Computed values

| Crystal | Space group | System | Theory | Result | expt. |
|---|---|---|---|---|---|
| SrAlGeH | P3m1 | -1% biaxial strain in the (0001) plane | DFT-PBEsol | incompressibility 56 GPa | - |
| half-Heusler LiZnAs | F-43m | -3% biaxial strain in the (001) plane | DFT-PBEsol | computed smallest direct gap 0.779 eV | unstrained LiZnAs (F-43m): band gap 1.5 eV (direct) |
| CdAuSn | P6_3/mmc | - | DFT-PBEsol | frequency of the lowest Γ-point optical mode (negative values denote imaginary frequencies) 26.49 cm^-1 | - |
| Lu | P63/mmc | - | DFT-PBEsol | θD from the mean sound velocity 200.2 K | Debye temperature 183.2 K (calorimetric, at 0 K) |
| titanium nitride (TiN) | - | - | SevenNet-0 (machine-learned potential) | cell volume per atom 9.6 Å³ per atom | volume 9.51 Å³/atom (diffraction) |
| potassium magnesium chloride (KMgCl3) | Pm-3m | - | GW (G0W0@PBE) | computed smallest direct gap 8.027 eV | - |
| hcp titanium | - | at 10 GPa | DFT (LDA) | cell volume per atom 15.1 Å³ per atom | Ti (P63/mmc) at ambient pressure: volume 17.66 Å³/atom (diffraction) |
| magnesium oxide (MgO) | - | - | PET-OMAD-S (machine-learned potential) | Hill shear modulus 126.8 GPa; polycrystalline Young's modulus (Hill) 302.3 GPa; C11 295.9 GPa; C12 97.24 GPa; C44 149.3 GPa; Poisson's ratio (Voigt–Reuss–Hill average) 0.192 | shear modulus 129.4 GPa (periclase, 298 K, Voigt-Reuss-Hill average), Young's modulus 315 GPa (ceramic, 298 K, typical value), C11 297.08 GPa (single crystal, 298 K), C12 93 GPa (cubic), C44 156.13 GPa (single crystal, 298 K), Poisson's ratio 0.18 (rock salt, 293 K) |